Computed values

PBEsol predicts that cubic In₂O₃ has a lattice parameter a of 10.170 angstrom. When In2O3 (Ia-3) is measured, a = 10.117 Å (cubic bixbyite).

r2SCAN on r2SCAN+rVV10 geometries gives a surface Si atom (bonded to 3 Si, and to Hf of the adsorbate; 1.1 Å below the adsorbate-free surface's top heavy atom) beside reacted HfCl4 (split into Cl3Hf (on Si) and Cl (on Si)) on bare Si(111), with adatoms and rest atoms (2×2) (coverage 0.65 per nm²) (remark: the real surface's full reconstruction is left out; other products may be lower) a Q_Bader of Si (ground state) of -0.19 e and a QTAIM charge of Si in the presence of the core hole, including the hole's charge of -1.26 e.